- Sn2ZrS2Se4 in Cm: r2SCAN+D3(BJ) unit-cell edge length a 14.09 angstrom, length of lattice vector b 3.755 angstrom, unit-cell edge length c 8.883 angstrom, density 5.175 g/cm3, mean nearest-neighbour distance 2.629 angstrom, β (conventional cell) 104.6 degrees
- TaYN2O in Pmc2_1: r2SCAN unit-cell edge length a 3.664 angstrom, length of lattice vector b 6.147 angstrom, unit-cell edge length c 5.783 angstrom
- Nb4Ta2C3 in Cm: r2SCAN unit-cell edge length a 11.32 angstrom, length of lattice vector b 3.123 angstrom, unit-cell edge length c 7.353 angstrom
- α-SrSiO3 in C2/c, Na substituting for Sr (site 2 of 2), 1 in 6: r2SCAN unit-cell edge length a 12.36 angstrom, length of lattice vector b 7.175 angstrom, unit-cell edge length c 10.85 angstrom, average distance from the dopant site to its 8 nearest neighbors 2.710 angstrom, per-atom volume change ΔV/V0 0.118 %
- GaMnGe in P4/nmm: r2SCAN unit-cell edge length a 4.033 angstrom, unit-cell edge length c 5.882 angstrom; vs experiment: a = 3.966, c = 5.885 Å
- Sn4Ge4S3Se5 in Pm, P substituting for S (site 2 of 3), 1 in 6: r2SCAN+rVV10 unit-cell edge length a 9.107 angstrom, length of lattice vector b 3.862 angstrom, unit-cell edge length c 11.01 angstrom, average distance from the dopant site to its 3 nearest neighbors 2.494 angstrom, per-atom volume change ΔV/V0 -1.127 %
- Cu4Pd3 in Fmmm: r2SCAN unit-cell edge length a 3.932 angstrom, length of lattice vector b 3.929 angstrom, unit-cell edge length c 23.59 angstrom, density 10.45 g/cm3, mean nearest-neighbour distance 2.522 angstrom, average distance between Pd and its 13 nearest neighbours 2.743 angstrom
- Na3VO3S in R3c: r2SCAN unit-cell edge length a 8.505 angstrom, unit-cell edge length c 12.12 angstrom
- hafnium digermanide, (100) film, roughly 8 angstroms thick: PBEsol unit-cell edge length a 3.746 angstrom, length of lattice vector b 14.75 angstrom, mean nearest-neighbour distance 2.624 angstrom, separation of the outermost nuclei along the surface normal 6.255 angstrom
- Ga5NPAs3 in Imm2: HSE06 unit-cell edge length a 3.832 angstrom, length of lattice vector b 3.832 angstrom, unit-cell edge length c 26.77 angstrom, density 5.224 g/cm3, mean nearest-neighbour distance 2.309 angstrom, separation of the closest pair of atoms 2.124 angstrom
- β-InSe in P63/mmc, V substituting for Se, 1 in 16: r2SCAN+rVV10 unit-cell edge length a 4.002 angstrom, unit-cell edge length c 16.46 angstrom, average distance from the dopant site to its 3 nearest neighbors 2.757 angstrom, per-atom volume change ΔV/V0 -3.931 %
- O'3-sodium nickel oxide: r2SCAN unit-cell edge length a 5.325 angstrom, length of lattice vector b 2.828 angstrom, unit-cell edge length c 5.537 angstrom, density 4.843 g/cm3, mean nearest-neighbour distance 2.001 angstrom, β (conventional cell) 110.8 degrees; vs experiment: a = 5.319, b = 2.845, c = 5.583 Å (Rietveld refinement of powder X-ray and neutron diffraction, on the paper's own axes), density 4.72 g/cm³ (monoclinic low-temperature form)
- ZnCd4STe4 in R3m: HSE06 unit-cell edge length a 4.483 angstrom, unit-cell edge length c 55.11 angstrom, density 5.492 g/cm3, mean nearest-neighbour distance 2.699 angstrom, separation of the closest pair of atoms 2.543 angstrom
- NiZr2P2 in P6_3/mmc: r2SCAN unit-cell edge length a 3.753 angstrom, unit-cell edge length c 13.16 angstrom, density 6.271 g/cm3, mean nearest-neighbour distance 2.431 angstrom, separation of the closest pair of atoms 2.167 angstrom; vs experiment: a = 3.772, c = 12.886 Å (hexagonal NiZr2P2 type, 300 K, powder XRD)
- CV2 in P-3m1, Sn substituting for vanadium, Sn doping level: 5.56%: r2SCAN unit-cell edge length a 2.899 angstrom, unit-cell edge length c 4.561 angstrom, average distance from the dopant site to its 3 nearest neighbors 2.287 angstrom, per-atom volume change ΔV/V0 2.853 %
- ordered CdS0.8Te0.2 in I-4m2, I substituting for Te, 1 of 5 replaced: r2SCAN unit-cell edge length a 4.266 angstrom, unit-cell edge length c 30.16 angstrom, average distance from the dopant site to its 4 nearest neighbors 3.014 angstrom, per-atom volume change ΔV/V0 1.038 %
- gamma-GaSe in R3m, Ru substituting for Se (site 2 of 2), 1 in 14: r2SCAN+rVV10 unit-cell edge length a 3.747 angstrom, unit-cell edge length c 22.92 angstrom, average distance from the dopant site to its 3 nearest neighbors 2.527 angstrom, per-atom volume change ΔV/V0 -5.275 %
- Nb2C in P-3m1, Bi substituting for Nb, 1 in 18: r2SCAN unit-cell edge length a 3.135 angstrom, unit-cell edge length c 5.064 angstrom, average distance from the dopant site to its 3 nearest neighbors 2.581 angstrom, per-atom volume change ΔV/V0 1.800 %
- CdSn2ZnO4 in Pm, N substituting for O (next to 1 Cd and 3 Sn), 1 in 16: r2SCAN+D3(BJ) unit-cell edge length a 4.728 angstrom, length of lattice vector b 3.288 angstrom, unit-cell edge length c 7.751 angstrom, average distance from the dopant site to its 4 nearest neighbors 2.180 angstrom, per-atom volume change ΔV/V0 -0.502 %
- wolframite-type magnesium molybdate: r2SCAN unit-cell edge length a 4.683 angstrom, length of lattice vector b 5.693 angstrom, unit-cell edge length c 4.888 angstrom
- Zr2CuSb3 in P-4m2: PBEsol unit-cell edge length a 3.878 angstrom, unit-cell edge length c 8.552 angstrom; vs experiment: a = 3.94 Å (powder X-ray diffraction)
- MnPdO4 in P21/c, Pt substituting for Pd, 1 in 6: r2SCAN unit-cell edge length a 5.434 angstrom, length of lattice vector b 4.369 angstrom, unit-cell edge length c 5.416 angstrom, average distance from the dopant site to its 6 nearest neighbors 1.980 angstrom, per-atom volume change ΔV/V0 0.295 %
- Al2Sr3Ge4 in C2/m: r2SCAN unit-cell edge length a 12.71 angstrom, length of lattice vector b 4.183 angstrom, unit-cell edge length c 8.879 angstrom, density 4.561 g/cm3, mean nearest-neighbour distance 2.752 angstrom, β (conventional cell) 110.4 degrees
- ZnTiSc2N in P2/m, Ga substituting for Zn, 1 of 6 replaced: r2SCAN unit-cell edge length a 4.135 angstrom, length of lattice vector b 4.355 angstrom, unit-cell edge length c 4.355 angstrom, average distance from the dopant site to its 12 nearest neighbors 3.028 angstrom, per-atom volume change ΔV/V0 -0.114 %
- MgZnS2 in P3m1: r2SCAN unit-cell edge length a 3.907 angstrom, unit-cell edge length c 6.378 angstrom
- B3N2As in R32, O substituting for N (site 2 of 2), O doping level: 25%: r2SCAN+D3(BJ) unit-cell edge length a 4.315 angstrom, unit-cell edge length c 29.14 angstrom, average distance from the dopant site to its 3 nearest neighbors 1.515 angstrom, per-atom volume change ΔV/V0 -1.552 %
- AlRu2Nb in Fm-3m, Fe substituting for Ru, 1 of 16 replaced: r2SCAN unit-cell edge length a 6.140 angstrom, average distance from the dopant site to its 8 nearest neighbors 2.631 angstrom, per-atom volume change ΔV/V0 -0.696 %
- chalcopyrite silver aluminum telluride, Fe substituting for Ag, 1 of 8 replaced: r2SCAN unit-cell edge length a 6.335 angstrom, unit-cell edge length c 12.13 angstrom, average distance from the dopant site to its 4 nearest neighbors 2.664 angstrom, per-atom volume change ΔV/V0 -1.011 %
- Sn2Zn2La3 in Immm: r2SCAN unit-cell edge length a 4.474 angstrom, length of lattice vector b 4.632 angstrom, unit-cell edge length c 19.38 angstrom, density 6.490 g/cm3, mean nearest-neighbour distance 2.889 angstrom, separation of the closest pair of atoms 2.385 angstrom
- half-Heusler BiAuCa: r2SCAN unit-cell edge length a 6.908 angstrom, density 8.988 g/cm3, mean nearest-neighbour distance 2.991 angstrom, separation of the closest pair of atoms 2.991 angstrom; vs experiment: a = 6.851 Å (diffraction)
- Ga3AlP2As2 in Amm2, Mg substituting for Al, 1 in 4: r2SCAN unit-cell edge length a 3.946 angstrom, length of lattice vector b 7.884 angstrom, unit-cell edge length c 11.18 angstrom, average distance from the dopant site to its 4 nearest neighbors 2.506 angstrom, per-atom volume change ΔV/V0 0.986 %
- AlZnCuBa in R3m, Cd substituting for Al, 1 of 8 replaced: r2SCAN unit-cell edge length a 4.377 angstrom, unit-cell edge length c 17.54 angstrom, average distance from the dopant site to its 6 nearest neighbors 2.631 angstrom, per-atom volume change ΔV/V0 1.012 %